First-principles data

At the PBEsol level, Au$_{2}$HPS$_{4}$ [P1, no. 1] (+2% biaxial strain parallel to (001)) shows a static permittivity of 7.2.
At the PET-OMAD-S (machine-learned potential) level, cubic ReO$_{3}$ [Pm$\bar{3}$m, no. 221] shows a lowest optical phonon at the zone centre (negative if imaginary) of 356.8 cm⁻¹.
According to r²SCAN, Sn4SSeTe2 [R-3m, No. 166] (external pressure of 1.5 GPa) (remark: without LO-TO splitting) has a top optical phonon of 195 cm⁻¹.
According to PBEsol, BaCaPdCd [R3m, no. 160] has an energy of formation of -0.37 eV per atom.
According to SevenNet-l3i5 (machine-learned potential), GaAlB2N4 [Cm] has a shear modulus (Hill average) of 96.09 GPa, a Young's modulus (Hill average) of 255.8 GPa, a Poisson's ratio (Hill average) of 0.331, a Vickers hardness (empirical estimate) of 14.51 GPa, a longitudinal speed of sound in a polycrystal of 9.413 km/s and a transverse speed of sound in a polycrystal of 4.730 km/s.
According to r²SCAN, Na2LiRhH6 [P-3m1] (+1.6% biaxial strain in the (0001) plane, other dimensions held) has a calculated band gap of 3.39 eV.
According to optB88-vdW, 8H-SiC (2 GPa) has a volume of 10.4 Å³ per atom. Measurements on SiC (8-layer polytype, P63mc) at ambient pressure find a volume of 10.34 Å³/atom (diffraction).
According to AM05, SrCuSeF [P4/nmm, no. 129] has a volume of 17.7 Å³ per atom. Experimentally, it has a volume of 18.25 Å³/atom (diffraction).
According to PBEsol, Rb$_{2}$BaThTe$_{4}$ [P2/m, no. 10] has a lowest optical phonon at the zone centre (negative if imaginary) of 39.11 cm⁻¹, a mean electronic relative permittivity of 5.857 and a long-wavelength refractive index (mean over directions) of 2.420.
At the HSE06 level, Zr6PtAl2 [P-62m] shows a volume of 20.9 Å³ per atom.
At the PBEsol level, Al$_{4}$PAs$_{3}$ [P$\bar{4}$m2, no. 115] shows a hole mass (harmonic mean over directions) of 0.280 m_e, a shear modulus (Hill average) of 40.90 GPa, a Young's modulus (Hill average) of 104.0 GPa, an elastic constant C11 of 138.7 GPa and an elastic constant C12 of 31.77 GPa.
According to r2SCAN+D4, Bi2SSe2 [R-3m] has an energy of formation of -0.47 eV per atom.